| Compound | Symmetry | Case | lab value | Method | Remark | Result |
|---|---|---|---|---|---|---|
| Lu$_{2}$W$_{3}$O$_{12}$ (lutetium tungstate) | Pm, #6 | (20-1) surface | - | DFT-r2SCAN | - | surface energy 0.38 J/m² |
| K$_{2}$Ta$_{2}$O$_{5}$ | P4$_{2}$/mmc, #131 | - | - | DFT-r2SCAN | - | bulk modulus 176 GPa |
| Hg$_{3}$GeTe$_{5}$ | C222$_{1}$, #20 | - | - | r²SCAN+rVV10 | - | volume 34.1 Å³ per atom |
| CaTa$_{3}$O$_{6}$ | Immm, #71 | - | - | DFT-r2SCAN | - | calculated band gap 0.00 eV |
| CaSnTe$_{2}$ | Pm, #6 | - | - | DFT-HSE06 | - | calculated band gap 0.56 eV |
| (40-1) B-gadolinium oxide surface | - | - | - | DFT-r2SCAN | - | surface energy 1.09 J/m² |
| Hf2MoO6 | Pbcn | - | - | r²SCAN+U | - | bulk modulus 211 GPa |
| BaCu$_{2}$GeSe$_{4}$ | P3$_{1}$21, #152 | - | - | perturbation theory (r²SCAN) | - | electronic permittivity, as AMSET was given it 8.7 |
| InWO4 | C2/m | - | - | r²SCAN+U | - | calculated least direct gap 1.87 eV |
| GaAlO$_{3}$ | R-3, #148 | temperature: 300, mass of: Ga, mass: 27.0 | - | Boltzmann equation in the hybrid HSE06, with Ga's mass set to 27 | - | share of the lattice thermal conductivity that is tunnelling between modes at 300 K by the Boltzmann equation in HSE06, with one element's mass changed 3.00 %; share of the heat-carrying phonons' scattering that is by four-phonon collisions at 300 K by the Boltzmann equation in HSE06, with one element's mass changed 3.9 %; free path beyond which half of the heat is carried at 300 K by the Boltzmann equation in HSE06, with one element's mass changed 41.7 nm; lattice thermal conductivity along a at 300 K by the Boltzmann equation in HSE06, with one element's mass changed 23.15 W/(m K); lattice thermal conductivity along b at 300 K by the Boltzmann equation in HSE06, with one element's mass changed 23.15 W/(m K); lattice thermal conductivity along c at 300 K by the Boltzmann equation in HSE06, with one element's mass changed 22.76 W/(m K) |
| Ni$_{2}$InGa | Pmm2, #25 | spin-orbit: if heavy | - | phonons alone in r²SCAN, at 300 K | - | phonon-limited resistivity at 300 K in r2SCAN, with any correction for spin-orbit coupling 9.05 μΩ cm; mean free path of electrons at 300 K in r2SCAN, with any correction for spin-orbit coupling 13.4 nm |
| LaPa7O19 | R3m | - | - | DFT-r2SCAN | - | net moment 0.00 μB per atom |
| Ta3Nb6H5O7 | P4/mmm | - | - | r²SCAN, intrinsic part, bands filled at 300 K | - | spin Hall conductivity in r2SCAN -91 ħ/e S/cm; spin Hall conductivity in r2SCAN with the spin along its own flow 31 ħ/e S/cm |
| MoB$_{2}$ (molybdenum diboride) | R-3m, #166 | - | - | DFT-PBEsol | - | net moment 0.00 μB per atom |
| cubic titanium carbide | - | spin-orbit: if heavy | - | DFT-r2SCAN | - | logarithmic mean energy of the phonons that couple 49.7 meV; product of λ and the phonons' mean square energy in r2SCAN, with any correction for spin-orbit coupling 688 meV² |
| LiPtAl$_{2}$ | Fm-3m, #225 | - | - | DFT-r2SCAN | - | bulk modulus 137 GPa |
| AgIn3Sb2Te2 | P-4m2 | (001) surface | - | DFT-r2SCAN | - | ionization potential 5.39 eV |
| calcite-type scandium borate | - | - | - | DFT-r2SCAN | - | shear modulus 86 GPa; Young's modulus 222 GPa |
| Cu$_{4}$Si | I4/m, #87 | - | - | DFT-r2SCAN | - | net moment 0.00 μB per atom |
| BeH$_{2}$ (beryllium hydride) | I-42d, #122 | - | BeH2 (amorphous): density = 0.65 g/cm³ (298 K) | DFT-HSE06 | - | calculated least direct gap 7.09 eV; density 0.75 g/cm³; energy above competing phases -71 meV/atom |
| TlAgZn$_{2}$As$_{2}$S$_{6}$ | I222, #23 | - | - | DFT-HSE06 | - | calculated least direct gap 2.52 eV |
| KInTe$_{2}$ | I4/mcm, #140 | - | - | r²SCAN with independent particles and HSE06's gap, where absorption reaches 1 per μm | by direct transitions alone, 0.78 eV above the indirect gap | photon energy at which absorption reaches 1 per μm 2.50 eV |
| Sc$_{2}$SeS | P6$_{3}$/mmc, #194 | - | - | DFT-PBEsol | - | bulk modulus 102 GPa |
| Hg3TaW2S6 | Amm2 | - | - | r²SCAN+rVV10 | the magnetic order is undecided | net moment 0.04 μB per atom |
| α-molybdenum ditelluride | - | - | MoTe2 (P21/m): formation enthalpy = -84 kJ/mol (powder, 298.15 K, quoted from O'Hare and Hope) | r²SCAN+rVV10 | - | energy of formation -0.31 eV per atom |
| Ca2FePdH6 | P-3m1 | - | - | Boltzmann transport at a constant relaxation time (r²SCAN's bands fitted to HSE06's, with spin-orbit coupling) | - | conductivity mass with 10²¹ holes per cm³ at 600 K 5.54 mₑ; Seebeck coefficient with 10²¹ holes per cm³ at 600 K from the bands alone 208 μV/K; ratio of the best axis's peak power factor with electrons at 600 K to the worst axis's at that doping 1.3; ratio of the best axis's peak power factor with holes at 600 K to the worst axis's at that doping 1.6; complexity factor with 10²¹ electrons per cm³ at 600 K 2.6; complexity factor with 10²¹ holes per cm³ at 600 K 0.9 |
| Mg$_{4}$Ta$_{2}$WAu$_{5}$ | P4/mmm, #123 | spin-orbit: if heavy | - | the Boltzmann equation for a metal (on r²SCAN's electron-phonon coupling, with PBEsol's spin-orbit correction) | - | phonon-limited resistivity at 300 K in r2SCAN, with any correction for spin-orbit coupling 24.00 μΩ cm; phonon-limited resistivity at 300 K along the best direction in r2SCAN, with any correction for spin-orbit coupling 17.69 μΩ cm; ratio of the highest to the lowest resistivity by direction in r2SCAN, with any correction for spin-orbit coupling 4.75; mean free path of electrons at 300 K in r2SCAN, with any correction for spin-orbit coupling 6.5 nm; Drude lifetime of the electrons at 300 K in r2SCAN, with any correction for spin-orbit coupling 7.5 fs; resistivity at 300 K of a square wire 8 nm wide in r2SCAN, with any correction for spin-orbit coupling 27.2 μΩ cm |
| DyTaB$_{4}$ | P6/mmm, #191 | - | - | DFT-r2SCAN | - | resistivity at 300 K of a square wire 8 nm wide in r2SCAN 22.4 μΩ cm |
| InGa$_{4}$N$_{5}$ | I-4, #82 | temperature: 300 | InGa4N5 (alloy, P63mc): thermal conductivity = 4.7 W/(m K) (film, doped, 125 nm, along c, 295 K, time-domain thermoreflectance) | Boltzmann equation in the hybrid HSE06 | - | mean lattice thermal conductivity at 300 K by the Boltzmann equation in HSE06 84.10 W/(m K); lattice thermal conductivity in its worst direction at 300 K by the Boltzmann equation in HSE06 83.08 W/(m K); ratio of the best direction's lattice thermal conductivity to the worst's at 300 K by the Boltzmann equation in HSE06 1.02; mean width of the phonons, as a share of their frequency, at 300 K by the Boltzmann equation in HSE06 0.21 %; share of the lattice thermal conductivity that is tunnelling between modes at 300 K by the Boltzmann equation in HSE06 0.13 % |
| Li$_{2}$TiPdAg$_{10}$B$_{4}$ | P3m1, #156 | - | - | DFT-r2SCAN | - | density 8.33 g/cm³; cohesive energy 3.87 eV/atom; states at Fermi level 0.216 per eV per atom |
| NaLiC$_{12}$ | P6/mmm, #191 | spin-orbit: if heavy | - | linear response in r²SCAN | - | electron-phonon coupling λ 0.37 |
| TiV$_{2}$O$_{6}$ | Pmn2$_{1}$, #31 | - | - | r²SCAN+U | - | calculated band gap 0.93 eV |